Bi₃SbTe₆ [Cm], two-dimensional structure, 2 monolayers | PBE0@PBE | calculated Eg^dir: 1.300 eV
bulk Janus 3R-MoSSe, two-dimensional structure, 2 monolayers | PW91 | calculated Eg^dir: 1.148 eV
CaMgC4 [Cm], (010) surface, 7.4 Å film | HSE06@PBE | calculated Eg^dir: 4.201 eV
Pb3SeTe2 [P-3m1], (10-10) surface, 7.9 Å film | HSE06@PBE | calculated Eg^dir: 1.142 eV
ordered W₀.₂₅Mo₀.₇₅O₃ [Amm2] | HSE06 | calculated Eg^dir: 1.932 eV
LiNbO3-type zinc metagermanate, (112̄0) surface plane, thickness t = 7.5 Å | PBEsol+D3 | calculated Eg^dir: 1.198 eV
BO₄Sb [I4₁/amd], (110) surface plane, thickness t = 6.7 Å | HSE06@PBE | calculated Eg^dir: 3.291 eV
wurtzite ZnSe [P63mc] | PBE+D3(BJ) | calculated Eg^dir: 1.459 eV [lab value: band gap = 2.8 eV (wurtzite, 0 K, direct)]
ordered Cd₀.₅Zn₀.₅Te [R3m], (112̄0) surface plane, thickness t = 9.0 Å | PBEsol+D3(BJ) | calculated Eg^dir: 1.472 eV
arsenic(III) sulfide [P1̄], two-dimensional structure, 1-layer | PBE+D3(BJ) | calculated Eg^dir: 2.176 eV [lab value: bulk As2S3 (phase not stated): smallest direct gap = 2.8 eV (single crystal, absorption)]
hexagonal-diamond Ge [P63/mmc], (10-11) surface, 14.0 Å film, hydrogen-capped | LDA | calculated Eg^dir: 0.475 eV
Cl₃HRb₄ [P4/mmm], (110) surface plane, thickness t = 12.9 Å | PBE0@PBE | calculated Eg^dir: 4.680 eV
LiI [Fm-3m] | HSE06@PBE | calculated Eg^dir: 5.182 eV [lab value: band gap = 5.9 eV]
cadmium hafnate [R3c], (112̄0) surface plane, thickness t = 8.3 Å | r²SCANh | calculated Eg^dir: 3.529 eV
Ga2AlP2Sb [P3m1], (11-20) surface, 4.1 Å film | PBE | calculated Eg^dir: 1.847 eV
In2AlN3 [Cmc21], (100) surface, 15.4 Å film | HSE06@PBE | calculated Eg^dir: 1.778 eV
AlInN₆Sc₄ [Cmmm], (010) surface plane, thickness t = 20.2 Å | PBE | calculated Eg^dir: 0.447 eV
InAlN2 [Pmn21], (100) surface, 8.2 Å film | HSE06@PBE | calculated Eg^dir: 2.274 eV [lab value: Al0.5In0.5N (alloy, wurtzite, P63mc): optical gap = 2.56 eV (film, sputtered on sapphire, degenerate n-type 10^20-10^21 cm-3, Burstein-Moss shifted)]
HfSSe [P3m1], two-dimensional structure, 1-layer | r2SCAN | calculated Eg^dir: 1.909 eV
Hg₂S₄SeZn₃ [R3m], (112̄0) surface plane, thickness t = 4.0 Å | PBE | calculated Eg^dir: 2.500 eV
α-Ga2O3 [R-3c], (0001) surface, 4.5 Å film | PBE+D3 | calculated Eg^dir: 2.261 eV [lab value: bulk Ga2O3 (corundum, R-3c): smallest direct gap = 5.32 eV]
3R-molybdenum ditelluride | r2SCAN | calculated Eg^dir: 1.152 eV [lab value: MoTe2 (P63/mmc): smallest direct gap = 1.06 eV (roughly, as the A exciton's energy, at an unstated temperature, by spectroscopic ellipsometry, on exfoliated multilayer flakes)]
wurtzite ZnO [P63mc] | PBE0@PBE | calculated Eg^dir: 3.170 eV [lab value: band gap = 3.4 eV (wurtzite, 300 K)]
silicon dioxide, (110) slab, about 12 Å thick, with sulfur in place of the outermost oxygen | PBE0@PBE | calculated Eg^dir: 5.264 eV
GaInO₃ [R3̄], (0001) surface plane, thickness t = 4.7 Å | PBE0@PBE | calculated Eg^dir: 3.742 eV [lab value: bulk GaInO3 (β-Ga2O3 type, C2/m): band gap = 3.3 eV (approximate)]
wurtzite indium(III) nitride [P6₃mc], (112̄0) surface plane, thickness t = 5.3 Å | PBE | calculated Eg^dir: 0.445 eV [lab value: bulk InN (P63mc): band gap = 0.7 eV (photoluminescence)]
WSeS [P-3m1] | LAK | calculated Eg^dir: 1.904 eV [lab value: WSeS (alloy, P63/mmc): optical gap = 1.77 eV (1 layer, micro-photoluminescence peak)]
ordered InP₀.₇₅As₀.₂₅ [Cm] | HSE06@PBE | calculated Eg^dir: 1.020 eV
Al₂AsGa₃P₄ [Imm2] | HSE06@PBE | calculated Eg^dir: 2.108 eV
ordered HgSe₀.₈Te₀.₂ [I4̄m2], (100) surface plane, thickness t = 6.6 Å | HSE06 | calculated Eg^dir: 1.258 eV
Al₂N₃Y [P2₁/m], (100) surface plane, thickness t = 16.7 Å | r2SCAN (remark: doubtful: the gap is so narrow that the bands may be crossed or inverted) | calculated Eg^dir: 0.183 eV
chalcopyrite copper gallium selenide, (110) surface plane, thickness t = 7.9 Å | PBE | calculated Eg^dir: 1.166 eV [lab value: bulk CuGaSe2 (chalcopyrite, I-42d): band gap = 1.68 eV]